Benchmark for Ba2YInTe5 (Cmc21)

Band gap. Calculations give 1.78 eV with mTASK, on the r²SCAN+rVV10 structure, 1.12 eV with r²SCAN, 0.73 eV with PBE, 1.41 eV with HSE06, 1.41 eV with DD-RSH-CAM with spin-orbit coupling, on the r²SCAN+rVV10 structure, 1.63 eV with an optimally tuned hybrid with spin-orbit coupling, on the r²SCAN+rVV10 structure, 3.77 eV with CAM-B3LYP, on the r²SCAN+rVV10 structure, 0.59 eV with LDA, 2.10 eV with PBE0, 0.62 eV with PBEsol, 1.46 eV with PBEsol-1/2, on the r²SCAN+rVV10 structure, 0.76 eV with BEEF-vdW, 1.09 eV with r²SCAN with its own U and V, on the r²SCAN+rVV10 structure and 0.75 eV with BLYP. Measurements give 1.36 eV (powder, diffuse reflectance).

Volume. Calculations give 36.91 Å³/atom with PBE0, 35.25 Å³/atom with PBE+D3, 37.32 Å³/atom with PBE, 37.19 Å³/atom with r²SCAN, 37.13 Å³/atom with r²SCANh, 33.74 Å³/atom with LDA, 34.18 Å³/atom with HSE06+D3, 36.93 Å³/atom with HSE06, 39.4 Å³/atom with RPBE, 36.96 Å³/atom with r²SCAN0, 40.39 Å³/atom with vdW-DF2, 38.23 Å³/atom with BEEF-vdW, 35.15 Å³/atom with vdW-DF-cx and 34.92 Å³/atom with PBEsol. In the lab it is 35.49 Å³/atom (153 K, diffraction).